First-principles data

## BiDyBa2O6 in Fm-3m
r2SCAN results
spin polarisation near the Fermi level: -95.98 %
largest spin moment on one atom: 4.951 μB

## ordered Pd2AgMg0.5Zn0.5 in P4/mmm
PBEsol results
remark: without LO-TO splitting
highest zone-center phonon frequency: 305 cm-1

## Al2ZnO4 spinel, uniaxial strain ∥ [110]: +0.5%
PET-OMat-S (machine-learned potential) results
energy relative to the unstrained cell: 0.204 meV/atom
uniaxial stress, positive in tension: 1.364 GPa

## CdCu2GeS4 in Aem2
r2SCAN results
energy relative to the I-42m order: 24.16 meV/atom

## high quartz (SiO2)
optB88-vdW results
volume: 14 Å³/atom
experimental value: volume 13.23 Å³/atom (diffraction)

## SnLa2N2Se2 in I4/mmm
PBEsol results
theoretical smallest direct gap: 0.366 eV

## GaSc2Sb in Cmcm
SOGGA results
density of states within about 0.2 eV of the Fermi level: 0.510 states/eV per atom

## HgNb4C2As in P-6m2
LDA results
remark: doubtful: it includes the strain energy of another functional's geometry
formation energy: -0.6 eV/atom

## BiPbAu6 in Pmm2
r2SCAN results
bulk modulus: 92 GPa

## SmAg2Zn in C2/c
PET-OMat-S (machine-learned potential) results
lowest optical phonon at the zone centre (negative if imaginary): 35.28 cm⁻¹

## Sr2ZnO2I2 in C2/m
PBEsol results
mean electron effective mass: 0.31 m_e

## Ni3Co3Ru in R3m
r2SCAN results
lattice constant a: 2.527 Å
lattice constant c: 42.82 Å
density: 9.549 g/cm³
mean distance to the nearest neighbour: 2.473 Å
shortest distance from Ni to its first shell of neighbours: 2.466 Å
longest distance from Ni to its first shell of neighbours: 2.527 Å

## Ba3Mg3In2Ga in P-62m
PBEsol results
volume: 31 Å³/atom

## BaAgAsO4 in P-42c, on the lattice of BaAgPO4
HSE06 results
theoretical smallest direct gap: 3.691 eV
median energy of the optical transitions: 11.30 eV

## AlCuCo in I4mm, uniaxial strain ∥ [100]: -0.75%
WC results
theoretical band gap: 0.0 eV

## Co4TiGe3 in I4/mmm
r2SCAN results
elastic constant C13: 136.9 GPa
elastic constant C33: 279.9 GPa
elastic constant C44: 35.60 GPa
largest spin moment on one atom: 1.086 μB
Poisson's ratio (Hill average): 0.369
longitudinal speed of sound in a polycrystal: 5.455 km/s

## NiCuNaSe2 in Cm
SevenNet-0 (machine-learned potential) results
elastic Debye temperature: 209.9 K

## FeRuCu2O8 in I-4
PBEsol results
volume: 11 Å³/atom

## Cu2PtPdO4 in P2/m, uniaxial strain ∥ [001]: -3%
MACE-MPA-0 (machine-learned potential) results
energy relative to the unstrained cell: 4.956 meV/atom
uniaxial stress, positive in tension: -4.505 GPa

## MnCrSe4 in C2/m
HSE06 results
density of states within about 0.2 eV of the Fermi level: 0.248 states/eV per atom
spin polarisation near the Fermi level: 37.91 %
largest spin moment on one atom: 3.682 μB

## PtZr3S6Se2 in P3m1, (0001) in-plane biaxial strain of -1.5%
B3PW91 results
theoretical smallest direct gap: 2.251 eV

## WTiTe4 in Cmm2
rMS-RPBEl results
density of states within about 0.2 eV of the Fermi level: 0.576 states/eV per atom

## Au3PdCsC6N6 in P312
LDA results
remark: doubtful: it includes the strain energy of another functional's geometry
formation energy: 0.4 eV/atom

## Co6TiTa in I4mm
r2SCAN results
remark: doubtful
volume: 12 Å³/atom